With r2SCAN meta-GGA, we obtain for rhombohedral HfZrN2 (R-3m) a computed electronic band gap of 0.00 eV.
Calculations on monoclinic Cu2Ta4O11 (P21/m) with r2SCAN+U yield a G of 58.8 GPa and a modulus of elasticity of 160 GPa.
Calculations on cubic Ta3Al3C (Fd-3m) with r2SCAN meta-GGA yield a G of 123 GPa and a modulus of elasticity of 308 GPa.
Calculations on tetragonal CdZnSb4(104) surface (P41) with r2SCAN+rVV10 (remark: may be polar) yield a surface energy γ of 0.54 J m⁻².
With r2SCAN, from the Fermi surface, we obtain for orthorhombic LaMg2Pd (Cmcm) a directionally averaged Drude plasma energy of 3.15 eV.
Experiment gives CaVO3 (perovskite type, Pnma) a density of 4.291 g/cm³ (X-ray cell volume). Calculations on orthorhombic CaVO3 (Pnma) with r2SCAN+U yield a crystallographic density Dx of 3.34 g/cm^3 and an E_hull (compound itself excluded from the hull) of -10 meV/atom.
In experiments on Mg2Pt (I4/mcm), the formation enthalpy is -195.6 kJ/mol (powder, 298 K, solution calorimetry in tin). Calculations on Mg2Pt (P6222) with r2SCAN meta-GGA yield a formation energy of -0.64 eV per atom.
Calculations on tetragonal AgGaGeSiP4(121) surface (I-4) with r2SCAN+rVV10 yield a surface energy γ of 0.97 J m⁻².
With r2SCAN+rVV10, we obtain for monoclinic Lu2ZrS5 (C2/c) a mean atomic volume of 23.5 Å3/atom.
With r2SCAN+rVV10, we obtain for tetragonal HgBe3Te4(102) surface (I-42m) a surface energy γ of 0.44 J m⁻².
Calculations on monoclinic Ca2TiNbO6 (P21/c) with G0W0@r2SCAN yield a G0W0 band narrowing at the Fermi level (r2SCAN starting point) of 6 % and an occupied quasiparticle bandwidth from one-shot GW on r2SCAN of 0.68 eV.
With HSE06 hybrid DFT, we obtain for hexagonal CsPbAs (P63mc) a computed electronic band gap of 0.73 eV.
With r2SCAN+rVV10, we obtain for rhombohedral BiSiTe3 (R-3) a compression modulus of 24 GPa.
Calculations on tetragonal CuAl4As3Te2 (I-4m2) with r2SCAN meta-GGA yield a compression modulus of 68 GPa.
Calculations on trigonal ThMg2Bi2 (P-3m1) with r2SCAN meta-GGA yield a mean atomic volume of 29.9 Å3/atom.
With r2SCAN+rVV10, we obtain for triclinic Cu2CdP8 (P-1) a compression modulus of 79 GPa.
Calculations on orthorhombic BaSbTe3(010) surface (P212121) with r2SCAN meta-GGA yield an ionization potential (IP) of 4.91 eV.
As measured, Bi2O2Se (I4/mmm) has a volume of 18.49 Å³/atom (diffraction). Calculations on tetragonal bismuth oxyselenide (Bi2O2Se) (I4/mmm) with r2SCAN meta-GGA yield a mean atomic volume of 18.6 Å3/atom.
With r2SCANh, we obtain for Mg2Ti3O8 (Pmn21) a mean atomic volume of 10.8 Å3/atom.
Calculations on trigonal magnesium phosphide (Mg3P2) (P-3m1) with r2SCANh yield a high-frequency dielectric constant of 7.51, a lowest zone-center optical phonon frequency of 148 cm-1 and a highest Γ-point phonon frequency including LO–TO splitting of 426 cm-1.
With r2SCAN+U, we obtain for hexagonal KDy2CuO4 (P63/mmc) a G of 41 GPa and a modulus of elasticity of 109 GPa.
Calculations on monoclinic MgZn2Sb3 (P21/c) (temperature: 600, bands: hse06, carriers: holes, doping: 19) with AMSET without the carriers' screening of phonons (r2SCAN's bands fitted to HSE06's, with spin-orbit coupling) yield a S (AMSET, p = 10¹⁹ cm⁻³, T = 600 K) of 368 μV K⁻¹, a p-type PF_max (AMSET, 600 K) of 33.2 μW/(cm K²), a peak thermoelectric power factor (PF) for holes along the most favorable axis calculated with AMSET at 600 K of 48.6 μW/(cm K²), a p-type power factor anisotropy at 600 K (AMSET, best-axis peak over worst-axis value at the same doping) of 1.9 and a ZT_max (p-type, T = 600 K, κph assumed) of 1.00.
Calculations on tetragonal MgZnS2 (P-4m2) (bands: hse06, direction: fastest, kelvin: 300, field: 100, length: 50, alpha: 0.42) with ensemble Monte Carlo (on r2SCAN's valleys corrected by HSE06, with an input set by hand) (remark: with an input chosen by hand) yield an electron ⟨v⟩ over the first 50 nm travelled at F = 100 kV/cm of 1.59 10⁷ cm/s and a Monte Carlo electron mobility along the field of 330 cm²/(V s).
With TASK, we obtain for CuAu-ordered CuGaS2 (P-4m2) a computed smallest vertical gap minus fundamental gap at the TASK level of 0.00 eV.